{"compound": "Hf2TaSnS8", "space_group": "P3m1", "method": "rVV10", "bulk modulus [GPa]": 41}
{"compound": "Zr6CuP2", "space_group": "P-62m", "method": "PET-MAD-S 1.6 (machine-learned potential)", "bulk modulus [GPa]": 125}
{"compound": "ZrNbC2", "space_group": "P-3m1", "method": "HSE06 hybrid DFT", "bulk modulus [GPa]": 282}
{"compound": "Ga4Al3As7", "space_group": "R3", "method": "GFN1-xTB (tight binding)", "bulk modulus [GPa]": 61}
{"compound": "W3VSi8", "space_group": "Cmmm", "method": "MACE-MPA-0 (machine-learned potential)", "bulk modulus [GPa]": 271}
{"compound": "Cd3Zn2S5", "space_group": "I-4m2", "method": "Stillinger-Weber (force field)", "bulk modulus [GPa]": 71}
{"compound": "LaAuIn5", "space_group": "P4/mmm", "method": "HSE06 hybrid DFT", "bulk modulus [GPa]": 60}
{"compound": "VRuCoPt", "space_group": "Pmmm", "method": "DFT (PBEsol)", "bulk modulus [GPa]": 293}
{"compound": "LuFeSi", "space_group": "P4/nmm", "method": "DFT (PBEsol)", "bulk modulus [GPa]": 118}
{"compound": "Sc2MnAuC", "space_group": "P4/mmm", "method": "r2SCAN meta-GGA", "remark": "not the ground state; doubtful", "bulk modulus [GPa]": 120}
{"compound": "B1 InAs", "method": "HSE06 hybrid DFT", "bulk modulus [GPa]": 72, "experiment": "bulk modulus 40.6 GPa (6-coordinate, high-pressure phase)"}
{"compound": "Sb6MoO12", "space_group": "R-3", "method": "HSE06 hybrid DFT", "bulk modulus [GPa]": 13}
{"compound": "La2Rh4FeP3", "space_group": "P-4m2", "method": "r2SCAN meta-GGA", "bulk modulus [GPa]": 160}
{"compound": "HfGeO4", "space_group": "Cmmm", "method": "DFT (PBEsol)", "bulk modulus [GPa]": 228, "experiment": "HfGeO4 (I41/a): bulk modulus 242 GPa (high-pressure angle-dispersive powder X-ray diffraction)"}
{"compound": "NaCl", "method": "vdW-DF2", "bulk modulus [GPa]": 30, "experiment": "bulk modulus 24 GPa (300 K)"}
{"compound": "Ni2AgCu3", "space_group": "P4/mmm", "method": "DFT (PBEsol)", "bulk modulus [GPa]": 173}
{"compound": "Mn5Ga2Ge", "space_group": "I-4m2", "method": "PET-OMat-S (machine-learned potential)", "remark": "not the ground state", "bulk modulus [GPa]": 142}
{"compound": "Ba4SSe3", "space_group": "Cmmm", "method": "DFT (PBEsol)", "bulk modulus [GPa]": 42}
{"compound": "CsLaPbF6", "space_group": "P31c", "system": "P3 site ordering, fraction of unlike pairs = 100%", "method": "PET-MAD-S 1.6 (machine-learned potential)", "bulk modulus [GPa]": 53}
{"compound": "TiC", "space_group": "P-6m2", "method": "MACE-MPA-0 (machine-learned potential)", "remark": "doubtful: the cell is unstable against strain in DFT", "bulk modulus [GPa]": 246, "experiment": "TiC (Fm-3m): bulk modulus 241 GPa (single crystal, 298 K)"}
{"compound": "Sc6Sn2As", "space_group": "P-62m", "method": "PET-MAD-S 1.6 (machine-learned potential)", "bulk modulus [GPa]": 72}
{"compound": "BaLaTi2S5", "space_group": "P4/mmm", "method": "r2SCAN meta-GGA", "bulk modulus [GPa]": 77}
{"compound": "1T-PdS2", "space_group": "P-3m1", "method": "rev-vdW-DF2", "bulk modulus [GPa]": 66}
{"compound": "NiPtGe4", "space_group": "P21212", "method": "r2SCAN meta-GGA", "bulk modulus [GPa]": 122}
{"compound": "CaScIrPt", "space_group": "Amm2", "method": "MACE-MPA-0 (machine-learned potential)", "remark": "doubtful: it relaxed to a cell whose proportions differ from the given one's by over 8%", "bulk modulus [GPa]": 73}
{"compound": "Sr2ZrPd3Sb4", "space_group": "P-4m2", "method": "MACE-MPA-0 (machine-learned potential)", "bulk modulus [GPa]": 69}
{"compound": "MnPtGe", "space_group": "P63/mmc", "method": "r2SCAN meta-GGA", "bulk modulus [GPa]": 128}
{"compound": "In4Al2Sb3As3", "space_group": "P-4m2", "method": "r2SCAN meta-GGA", "bulk modulus [GPa]": 54}
{"compound": "ZrPtAu7", "space_group": "Imm2", "method": "EAM (force field)", "bulk modulus [GPa]": 146}
{"compound": "Hg4SSe2Te", "space_group": "P-4m2", "method": "Stillinger-Weber (force field)", "bulk modulus [GPa]": 51}
{"compound": "Hf2Co2Pt", "space_group": "P4/mbm", "method": "r2SCAN meta-GGA", "bulk modulus [GPa]": 176}
{"compound": "Sn2GeC", "space_group": "P-6m2", "method": "PET-OMAD-S (machine-learned potential)", "bulk modulus [GPa]": 44}